- AlGaO3 in R-3, at 4.5 GPa: GW (G0W0 from PBEsol) calculated smallest direct gap 6.752 eV; vs expt.: AlGaO3 (alloy, R-3c): band gap = 6.45 eV (film, XPS energy-loss onset)
- ordered MoS0.5Se1.5, two-dimensional structure, +2% uniaxial strain along a shortest lattice vector: SevenNet-0 (machine-learned potential) lowest optical phonon at the zone centre (negative if imaginary) 77.44 cm⁻¹
- Al3CoCu2 in P4/mmm: DFT-PBEsol formation energy -0.36 eV/atom
- N2OTiZr in Cm: DFT-PBE hole mass (harmonic mean over directions) 0.862 m_e
- α-tin(II) sulfide in Pnma: r2SCAN+rVV10 volume 24.6 Å³/atom; vs expt.: volume = 24.31 Å³/atom (diffraction)
- Li3NbS4 in P-43m: DFT-PBE density 1.763 g/cm³, mean distance to the nearest neighbour 2.379 Å, lattice constant a 6.109 Å, mean distance from the Li site to its 4 nearest neighbours 2.546 Å; vs expt.: Li3NbS4 (rock salt): density = 2.92 g/cm³ (powder, mechanochemically prepared, may contain amorphous phase, gas pycnometry)
- HfGeO4 in I-4m2: DFT-PBEsol (remark: without LO-TO splitting) highest zone-center phonon frequency 740 cm-1
- BiO6Pb2Ta in Pmm2: DFT-PBE hole mass (harmonic mean over directions) 1.296 m_e
- InGa2N2Sb in Imm2, +2% biaxial strain in the (001) plane, other dimensions held: DFT-PBEsol mean distance to the nearest neighbour 2.182 Å, shortest distance from Ga to its first shell of neighbours 1.925 Å, longest distance from Ga to its first shell of neighbours 1.940 Å
- perovskite KCoF3 in Pm-3m: DFT-PBE density 3.737 g/cm³, mean distance to the nearest neighbour 2.219 Å, lattice constant a 4.099 Å, mean distance from the Co site to its 6 nearest neighbours 2.050 Å; vs expt.: density = 3.821 g/cm³ (cubic perovskite, 298 K, X-ray density), a = 4.08 Å (E2_1 (perovskite type))
- Ag3Bi2S6Sb in P-3m1: DFT-PBE lattice constant a 4.021 Å, lattice constant c 19.02 Å, density 6.585 g/cm³, mean distance to the nearest neighbour 2.798 Å, shortest distance from Bi to its first shell of neighbours 2.853 Å, longest distance from Bi to its first shell of neighbours 2.854 Å
- SrTl in Pm-3m: PW91 calculated band gap 0.00 eV
- NiAs-type AlAs in P63/mmc: PET-OMat-S (machine-learned potential) (remark: without LO-TO splitting) highest zone-center phonon frequency 325 cm-1; vs expt.: AlAs (zinc blende, F-43m): highest zone-centre phonon = 363 cm⁻¹ (Raman)
- Sr2HfSnO6 in C2/m, -1% biaxial strain in the (001) plane: DFT-PBE energy relative to the unstrained cell 2.348 meV/atom, mean in-plane stress, positive in tension -2.755 GPa
- CGeRb4S2Si2 in Cm, +2.4% uniaxial strain along [100]: GLLB-SC mean electron effective mass 0.84 m_e
- Co3CuNi4 in P4mm, +1% uniaxial strain along [100]: PET-OMat-S (machine-learned potential) energy relative to the unstrained cell 0.769 meV/atom, uniaxial stress, positive in tension 2.226 GPa